DFT results

## orthorhombic InNi$_{2}$La in Pmma
r2SCAN results
cell volume per atom: 19.3 Å3/atom

## monoclinic HgCaAs in C2/m
PBEsol results
cell volume per atom: 24.9 Å3/atom

## TaVPt2 in C2/m
HSEsol results
cell volume per atom: 14.7 Å3/atom

## monoclinic Sc$_{6}$GeS$_{5}$ in C2/m
PET-OMat-S (machine-learned potential) results
cell volume per atom: 18.4 Å3/atom

## tetragonal AuAg$_{3}$Pt$_{4}$W$_{4}$ in I4mm
PBEsol results
cell volume per atom: 15.7 Å3/atom

## PtRh3Al4 in Im-3m
PBEsol results
cell volume per atom: 13.4 Å3/atom

## rhombohedral WV$_{3}$Ti$_{2}$ in R-3m
HSE12s results
remark: doubtful: it relaxed to a cell whose proportions differ from the given one's by over 8%
cell volume per atom: 15.1 Å3/atom

## monoclinic ZnCdCaNAs in P2$_{1}$/m
PBEsol results
remark: doubtful: the cells may differ in a second way, such as a distortion that only some of them made, so their differences needn't come from the stated change
cell volume per atom: 17.3 Å3/atom

## monoclinic HfSc$_{5}$N$_{4}$ in C2/m
r2SCAN results
cell volume per atom: 14.0 Å3/atom

## SmS2 in P21/c
SevenNet-0 (machine-learned potential) results
cell volume per atom: 21.4 Å3/atom

## CdZn3Se2Te2 in R3m
HSE06 results
cell volume per atom: 27.5 Å3/atom

## tetragonal RaLi$_{2}$GeTe$_{4}$ in I-42m
PBEsol results
cell volume per atom: 32.0 Å3/atom

## Mo3GeSi5 in Imm2
r2SCAN+SOC results
cell volume per atom: 13.6 Å3/atom

## cubic Co$_{2}$LiSi in Fm-3m
PET-OMat-S (machine-learned potential) results
cell volume per atom: 10.2 Å3/atom

## monoclinic AgAu$_{3}$Pt$_{5}$Pd$_{2}$ in Cm
EAM (force field) results
cell volume per atom: 15.4 Å3/atom

## orthorhombic WNbTaSi$_{6}$ in Fmm2
MACE-MPA-0 (machine-learned potential) results
cell volume per atom: 14.1 Å3/atom

## tetragonal Ga$_{2}$Sr$_{3}$O$_{6}$ in I4/mmm
HSE06 results
cell volume per atom: 13.6 Å3/atom

## tetragonal Rh$_{4}$TiZr$_{3}$ in P4/mmm
PBEsol results
cell volume per atom: 16.5 Å3/atom

## monoclinic VTiNb$_{2}$S$_{6}$O$_{2}$ in C2/m
r2SCAN results
cell volume per atom: 17.5 Å3/atom

## alpha-Ta
optB88-vdW results
cell volume per atom: 18.2 Å3/atom
experiment: volume 18.06 Å³/atom (diffraction)

## rhombohedral HgCdS$_{2}$ in R-3m
PBEsol results
cell volume per atom: 25.9 Å3/atom

## AlGa3TeSeS2 in Cm
rev-vdW-DF2 results
cell volume per atom: 24.8 Å3/atom

## Cd2Zn4S2TeSe3 in Cm
vdW-DF-C09 results
cell volume per atom: 24.6 Å3/atom

## monoclinic Cu$_{2}$AgLi$_{3}$P$_{2}$S$_{8}$ in C2
r2SCAN results
cell volume per atom: 19.0 Å3/atom

## high-temperature BaSiO$_{3}$
PET-MAD-S 1.6 (machine-learned potential) results
cell volume per atom: 16.1 Å3/atom

## cubic CrW$_{3}$ in Fm-3m
r2SCAN results
cell volume per atom: 14.9 Å3/atom

## hexagonal MoP
MS0 results
cell volume per atom: 14.3 Å3/atom
experiment: volume 14.35 Å³/atom (diffraction)

## B2 TlSm
r2SCAN results
cell volume per atom: 30.4 Å3/atom
experiment: volume 28.09 Å³/atom (diffraction)

## Mg2Zn3S3O2 in P1
HSE06 results
cell volume per atom: 16.6 Å3/atom

## tetragonal Al$_{5}$CuRu$_{4}$ in P4/m
SevenNet-0 (machine-learned potential) results
cell volume per atom: 13.4 Å3/atom

## CaIrO3 in Cmcm
r2SCAN results
cell volume per atom: 11.4 Å3/atom
experiment: volume 11.31 Å³/atom (293 K, diffraction)

## Ca3MgC6 in Pm
Hartree-Fock results
cell volume per atom: 17.1 Å3/atom